Simulation summary

formula & symmetry & functional & V/N [Å3/atom] & measured \\
\hline
intermetallic Y$_2$RhIrAl$_4$ & Amm2, orthorhombic & r2SCAN & 19 & - \\
Gd3Cu4Sn4 & Immm & r2SCAN & 21 & volume 20.82 Å³/atom (diffraction) \\
intermetallic HfNb$_2$Zn$_6$ & R$\bar{3}$m, rhombohedral & r2SCAN & 16 & - \\
yttrium scandium telluride YSc$_2$Te$_4$ & C2/m, monoclinic & r²SCAN+rVV10 & 30 & - \\
tetragonal CuI & - & r²SCAN+rVV10 & 26 & CuI (F-43m): volume 27.74 Å³/atom (diffraction) \\
intermetallic Ba$_2$RhPt$_3$In$_4$ & P$\bar{4}$m2, tetragonal & r2SCAN & 24 & - \\
actinium iodide AcI$_3$ & P6$_3$/m, hexagonal & r²SCAN+rVV10 & 42 & - \\
intermetallic Sc$_3$RuZn$_2$ & Cmmm, orthorhombic & r2SCAN & 18 & - \\
C$_{16}$H$_{12}$O & P$\bar{1}$, triclinic & r²SCAN+rVV10 & 9 & - \\
sodium holmium scandium selenide Na$_4$HoSc$_3$Se$_8$ & R$\bar{3}$m, rhombohedral & r2SCAN & 24 & - \\
silver vanadium fluoride AgVF$_6$ & R$\bar{3}$, rhombohedral & r2SCAN & 14 & - \\
intermetallic Sc$_3$RhAg & Cmcm, orthorhombic & r2SCAN & 19 & - \\